Calculated properties

crystal  symmetry  functional  computed smallest direct gap [eV]  measured
hexagonal LiO  P6_3/mmc, No. 194  HSE06  4.266  optical gap = 3.0 eV (powder, 295 K, UV/Vis diffuse reflectance)
delafossite AgAlO2  R-3m, No. 166  HSE06  4.173  -